## MgRuPtAl in F-43m
HSE06 hybrid DFT results
calculated E_gap: 0.00 eV

## orthorhombic InAlAsP in #59
HSE06 hybrid DFT results
calculated E_gap: 0.00 eV

## rhombohedral ScNaTe2 in #160
B1WC results
calculated E_gap: 1.69 eV
experimental value: ScNaTe2 (R-3m): band gap 1.2 eV (powder, optical absorption)

## triclinic CsSnTeS2 in #1
r2SCAN-L results
calculated E_gap: 1.37 eV

## tetragonal InAl2PAs2 in #119, at 2 GPa
HSE06 hybrid DFT results
calculated E_gap: 2.00 eV

## tetragonal Zr2Ti2GeSi in #99
GGA-PBEsol results
calculated E_gap: 0.00 eV

## Si2O3 in P21/c
r2SCAN meta-GGA results
calculated E_gap: 1.11 eV

## trigonal SrRh2P2 in #154
PBE0-1/3 results
calculated E_gap: 1.27 eV

## rhombohedral SrPdH6 in #166, -1.5% uniaxial strain along [0001]
HSE06 hybrid DFT results
calculated E_gap: 2.73 eV

## tetragonal NiCu4 in #87, -2.4% biaxial strain in the (001) plane
HSE06 hybrid DFT results
calculated E_gap: 0.00 eV
experimental value: unstrained Cu0.8Ni0.2 (alloy): band gap 0 eV (metallic, no gap)

## monoclinic Ba2Bi2O2Te3 in #12, on the lattice of Ba2Bi2O2Se3
DD-r2SCANH results
calculated E_gap: 1.76 eV

## In2AlNP2 in I-4m2, on the lattice of In2AlNAs2
r2SCAN meta-GGA results
calculated E_gap: 0.23 eV

## TaVSn in Imma, on the lattice of TaVAl
HSE06 hybrid DFT results
calculated E_gap: 0.00 eV

## rhombohedral CdSiN2 in #166, on the lattice of CdCN2
GGA-PBEsol results
calculated E_gap: 0.00 eV

## trigonal Zr3S2Se4 in #164
HSE06+D3(BJ) results
calculated E_gap: 0.70 eV

## tetragonal Y5Te in #123
HSE06 hybrid DFT results
calculated E_gap: 0.00 eV

## monoclinic MgCd2SeTe2 in #8, at 8 GPa
HSE06 hybrid DFT results
calculated E_gap: 2.37 eV

## tetragonal Ag2AlBTe4 in #82
GGA-PBEsol results
calculated E_gap: 1.18 eV

## orthorhombic Ga4AlP3As2 in #44
evGW@r2SCAN results
calculated E_gap: 2.12 eV

## tetragonal FeAlGe in #129, +4.5% shear strain between [110] and [001]
LAK results
calculated E_gap: 0.00 eV

## tetragonal Cd2GeSiAs4 in #82
HSE06 hybrid DFT results
calculated E_gap: 0.92 eV

## orthorhombic ScZnGaIn in #47
HSE06 hybrid DFT results
calculated E_gap: 0.00 eV

## monoclinic SrCaGe2Se4 in #10, +2.4% biaxial strain in the (001) plane, other dimensions held
DD-r2SCANH results
calculated E_gap: 2.08 eV

## monoclinic Ga2AlB3N2P4 in #8
r2SCANh results
calculated E_gap: 1.00 eV